According to r2SCAN, hexagonal YRhAs in P-62m has a V/N of 18.3 Å³ per atom.

At the r2SCAN level, tetragonal V7Mo3Cr2 in I4/mmm shows a V/N of 13.6 Å³ per atom.

At the r2SCAN level, cubic V6CrSi in Pm-3 shows a V/N of 12.9 Å³ per atom.

According to r2SCAN, tetragonal Y2CuAu3 in P4mm has a V/N of 20.1 Å³ per atom.

According to r²SCAN+rVV10, SrLa2AlO in P4/mmm has a V/N of 25.7 Å³ per atom.

At the r2SCAN level, monoclinic Mg2ZrNb3N6 in C2/m shows a V/N of 10.7 Å³ per atom.

At the r²SCAN+rVV10 level, trigonal Rb3Sb2I6Cl3 in P-3m1 shows a V/N of 39.8 Å³ per atom.

At the r2SCAN level, orthorhombic V6NiRh5 in Immm shows a V/N of 13.2 Å³ per atom.

According to r²SCAN+rVV10, NaCmBr4 in P-1 has a V/N of 29.8 Å³ per atom.

According to r²SCAN+U+rVV10, triclinic Fe2InI6Cl2 in P1 has a V/N of 38.9 Å³ per atom.

According to r²SCAN+U, Co3(AsO4)2 in P21/c has a V/N of 11.9 Å³ per atom.

According to r2SCAN, tetragonal Mg5Ge3 in I4/mcm has a V/N of 19.9 Å³ per atom.

According to r²SCAN+rVV10, orthorhombic Cs2MgInSb2 in Ibam has a V/N of 37.5 Å³ per atom.

According to r2SCAN, tetragonal HfZr2InC in P4/mmm has a V/N of 18.8 Å³ per atom.

In the lab, MgB4O5(OH)4·7H2O (P-1) shows a volume of 8.56 Å³/atom (diffraction). At the r²SCAN+rVV10 level, triclinic MgB4O5(OH)4·7H2O in P-1 shows a V/N of 8.2 Å³ per atom.

Measurements on Yb2Au2Pb (P42/mnm) find a volume of 24.11 Å³/atom (293 K, diffraction). At the r2SCAN level, tetragonal Yb2Au2Pb in P4/mbm shows a V/N of 24.1 Å³ per atom.

When Mg2Al4Si5O18 (Cccm) is measured, the volume is 13.37 Å³/atom (diffraction). According to r2SCAN, triclinic Mg2Al4Si5O18 in P1 has a V/N of 13.4 Å³ per atom.

According to r2SCAN, orthorhombic Mo5Mn5Si6 in Amm2 has a V/N of 13.2 Å³ per atom.

At the r2SCAN level, orthorhombic SrMg5Ag2 in Immm shows a V/N of 24.5 Å³ per atom.

According to r2SCAN, tetragonal Nb3Cu in P4/nmm has a V/N of 16.6 Å³ per atom.

According to r2SCAN, monoclinic Ni4RuPt3 in C2/m has a V/N of 13.0 Å³ per atom.

According to r2SCAN, tetragonal Hf3ZrPt12 in P4/mmm has a V/N of 16.1 Å³ per atom.

At the r²SCAN+rVV10 level, CuI2Cl in P21/m shows a V/N of 29.4 Å³ per atom.

At the r2SCAN level, Y3Cu4Zn4 in Immm shows a V/N of 17.7 Å³ per atom.